{"formula": "tetragonal In₄YN₅", "sg": "I4/m", "xc": "PBE", "single-crystal elastic constant C13 [GPa]": 105.2, "single-crystal elastic constant C33 [GPa]": 231.7, "single-crystal elastic constant C44 [GPa]": 109.0, "Poisson's ratio (Hill)": 0.254, "polycrystalline longitudinal sound velocity [km s⁻¹]": 6.017, "polycrystalline transverse sound velocity [km s⁻¹]": 3.455}
{"formula": "rhombohedral AlInO₃", "sg": "R3̄c", "xc": "PBEsol", "single-crystal elastic constant C13 [GPa]": 94.02, "single-crystal elastic constant C33 [GPa]": 302.0, "single-crystal elastic constant C44 [GPa]": 91.85, "Poisson's ratio (Hill)": 0.332, "polycrystalline longitudinal sound velocity [km s⁻¹]": 6.808, "polycrystalline transverse sound velocity [km s⁻¹]": 3.413}
{"formula": "Be3ZnSSe3", "sg": "R3m", "xc": "PBE", "single-crystal elastic constant C13 [GPa]": 36.01, "single-crystal elastic constant C33 [GPa]": 151.1, "single-crystal elastic constant C44 [GPa]": 41.39, "Poisson's ratio (Hill)": 0.241, "polycrystalline longitudinal sound velocity [km s⁻¹]": 5.705, "polycrystalline transverse sound velocity [km s⁻¹]": 3.332}
{"formula": "tetragonal Al₂PSb", "sg": "P4/mmm", "xc": "PBEsol", "single-crystal elastic constant C13 [GPa]": 41.71, "single-crystal elastic constant C33 [GPa]": 168.1, "single-crystal elastic constant C44 [GPa]": 11.37, "Poisson's ratio (Hill)": 0.377}
{"formula": "InSc4N5", "sg": "I4/m", "xc": "PBEsol", "single-crystal elastic constant C13 [GPa]": 120.6, "single-crystal elastic constant C33 [GPa]": 377.0, "single-crystal elastic constant C44 [GPa]": 154.9}
{"formula": "1T-NbS₂", "xc": "PBE+D3(BJ)", "single-crystal elastic constant C13 [GPa]": 11.82, "single-crystal elastic constant C33 [GPa]": 64.05, "single-crystal elastic constant C44 [GPa]": 23.70, "Poisson's ratio (Hill)": 0.188}
{"formula": "tetragonal TiZrN₂", "sg": "P4/mmm", "xc": "PBEsol", "single-crystal elastic constant C13 [GPa]": 121.9, "single-crystal elastic constant C44 [GPa]": 137.3, "Poisson's ratio (Hill)": 0.244, "polycrystalline longitudinal sound velocity [km s⁻¹]": 8.823, "polycrystalline transverse sound velocity [km s⁻¹]": 5.135, "Debye temperature ΘD from the average sound velocity [K]": 770.0}
{"formula": "tetragonal CuIr", "sg": "P4/mmm", "xc": "PBEsol", "single-crystal elastic constant C13 [GPa]": 227.4, "single-crystal elastic constant C33 [GPa]": 266.6, "single-crystal elastic constant C44 [GPa]": 117.4, "Drude plasma energy ħω_p averaged over directions [eV]": 7.515, "unscreened plasma energy in the basal plane [eV]": 8.085, "ħω_p,c [eV]": 6.218}
{"formula": "hexagonal CaBaO₂", "sg": "P6̄m2", "xc": "PBEsol", "single-crystal elastic constant C13 [GPa]": 36.01, "single-crystal elastic constant C33 [GPa]": 232.8, "single-crystal elastic constant C44 [GPa]": 20.93}
{"formula": "bct Sn", "sg": "I4/mmm", "xc": "PBE+D3(BJ)", "single-crystal elastic constant C13 [GPa]": 46.95, "single-crystal elastic constant C33 [GPa]": 68.94, "single-crystal elastic constant C44 [GPa]": 11.72, "Poisson's ratio (Hill)": 0.396, "polycrystalline longitudinal sound velocity [km s⁻¹]": 3.012, "polycrystalline transverse sound velocity [km s⁻¹]": 1.251, "expt.": "Sn (I41/amd): Poisson's ratio 0.34 (polycrystal, rolled), transverse speed of sound 1594 m/s (293 K); Sn (phase not stated): longitudinal speed of sound 3.32 km/s (bulk (plate) velocity)"}
{"formula": "TiAl3-type TaPd₃", "xc": "PBEsol", "single-crystal elastic constant C13 [GPa]": 184.3, "single-crystal elastic constant C33 [GPa]": 348.2, "single-crystal elastic constant C44 [GPa]": 128.6, "Poisson's ratio (Hill)": 0.317, "polycrystalline longitudinal sound velocity [km s⁻¹]": 5.181, "polycrystalline transverse sound velocity [km s⁻¹]": 2.683}
{"formula": "MgCd2ZnTe4", "sg": "I-4", "xc": "PBE", "single-crystal elastic constant C13 [GPa]": 30.58, "single-crystal elastic constant C33 [GPa]": 49.57, "single-crystal elastic constant C44 [GPa]": 20.03, "Poisson's ratio (Hill)": 0.323, "polycrystalline longitudinal sound velocity [km s⁻¹]": 3.351, "polycrystalline transverse sound velocity [km s⁻¹]": 1.714}
{"formula": "hexagonal MoP", "xc": "PBE", "single-crystal elastic constant C13 [GPa]": 151.5, "single-crystal elastic constant C33 [GPa]": 481.3, "single-crystal elastic constant C44 [GPa]": 167.0, "Drude plasma energy ħω_p averaged over directions [eV]": 5.391, "unscreened plasma energy in the basal plane [eV]": 5.088, "ħω_p,c [eV]": 5.951}
{"formula": "trigonal Al₄Se₃S", "sg": "P3m1", "xc": "PBE+D3(BJ)", "single-crystal elastic constant C13 [GPa]": 9.49, "single-crystal elastic constant C33 [GPa]": 36.99, "single-crystal elastic constant C44 [GPa]": 8.48}
{"formula": "tetragonal AlCu₂Ti", "sg": "P4/mmm", "xc": "r2SCAN", "single-crystal elastic constant C13 [GPa]": 130.8, "single-crystal elastic constant C33 [GPa]": 149.9, "single-crystal elastic constant C44 [GPa]": 94.97, "Poisson's ratio (Hill)": 0.328, "polycrystalline longitudinal sound velocity [km s⁻¹]": 5.881, "polycrystalline transverse sound velocity [km s⁻¹]": 2.973}
{"formula": "HfGeN2", "sg": "P4/mmm", "xc": "optB88-vdW", "single-crystal elastic constant C13 [GPa]": 106.1, "single-crystal elastic constant C33 [GPa]": 360.7, "single-crystal elastic constant C44 [GPa]": 58.83, "Poisson's ratio (Hill)": 0.302, "polycrystalline longitudinal sound velocity [km s⁻¹]": 5.612, "polycrystalline transverse sound velocity [km s⁻¹]": 2.987}
{"formula": "anti-NiAs-type NbN", "case": "initial structure: NiAs type", "xc": "PBE", "single-crystal elastic constant C13 [GPa]": 149.9, "single-crystal elastic constant C33 [GPa]": 754.1, "single-crystal elastic constant C44 [GPa]": 251.0, "energy per atom referenced to the P63/mmc structure [meV per atom]": 132.7, "Poisson's ratio (Hill)": 0.253, "polycrystalline longitudinal sound velocity [km s⁻¹]": 8.205, "expt.": "NbN (hexagonal epsilon-NbN, P63/mmc): Poisson's ratio 0.272 (ceramic, 300 K, ultrasonic interferometry), longitudinal speed of sound 8.77 km/s (ceramic, 300 K, ultrasonic interferometry)"}
{"formula": "tetragonal CuCaO₂", "sg": "P4/mmm", "xc": "WC", "single-crystal elastic constant C13 [GPa]": 35.65, "single-crystal elastic constant C33 [GPa]": 193.4, "single-crystal elastic constant C44 [GPa]": 43.79, "Poisson's ratio (Hill)": 0.267, "polycrystalline longitudinal sound velocity [km s⁻¹]": 6.973, "polycrystalline transverse sound velocity [km s⁻¹]": 3.932}
{"formula": "trigonal AlGaInP₃", "sg": "P3m1", "xc": "r2SCAN", "single-crystal elastic constant C13 [GPa]": 41.47, "single-crystal elastic constant C33 [GPa]": 166.5, "single-crystal elastic constant C44 [GPa]": 40.24}
{"formula": "tetragonal AlCo₂Mo", "sg": "P4/mmm", "xc": "PBE", "single-crystal elastic constant C13 [GPa]": 153.7, "single-crystal elastic constant C33 [GPa]": 322.6, "single-crystal elastic constant C44 [GPa]": 164.4, "Drude plasma energy ħω_p averaged over directions [eV]": 4.541, "unscreened plasma energy in the basal plane [eV]": 4.692, "ħω_p,c [eV]": 4.225}
{"formula": "NaAsF4", "sg": "R-3m", "xc": "LDA", "single-crystal elastic constant C13 [GPa]": 48.24, "single-crystal elastic constant C33 [GPa]": 91.36, "single-crystal elastic constant C44 [GPa]": 35.23, "Poisson's ratio (Hill)": 0.331, "polycrystalline longitudinal sound velocity [km s⁻¹]": 5.278, "polycrystalline transverse sound velocity [km s⁻¹]": 2.652}
{"formula": "trigonal AlInSb₂", "sg": "P3m1", "xc": "r2SCAN", "single-crystal elastic constant C13 [GPa]": 23.70, "single-crystal elastic constant C33 [GPa]": 105.1, "single-crystal elastic constant C44 [GPa]": 21.42, "Poisson's ratio (Hill)": 0.271, "calculated Vickers hardness (empirical relation) [GPa]": 4.015, "polycrystalline longitudinal sound velocity [km s⁻¹]": 4.129}
{"formula": "SnSeTe", "sg": "P3m1", "case": "on the lattice of PtSeTe", "xc": "r²SCAN+rVV10", "single-crystal elastic constant C13 [GPa]": 130.9, "single-crystal elastic constant C33 [GPa]": 144.4, "single-crystal elastic constant C44 [GPa]": 26.44, "Poisson's ratio (Hill)": 0.453, "polycrystalline longitudinal sound velocity [km s⁻¹]": 4.343, "polycrystalline transverse sound velocity [km s⁻¹]": 1.272}
{"formula": "TiZrC2", "sg": "P4/mmm", "xc": "PBE", "single-crystal elastic constant C13 [GPa]": 105.2, "single-crystal elastic constant C33 [GPa]": 478.4, "single-crystal elastic constant C44 [GPa]": 157.2, "Drude plasma energy ħω_p averaged over directions [eV]": 3.295, "unscreened plasma energy in the basal plane [eV]": 3.266, "ħω_p,c [eV]": 3.353}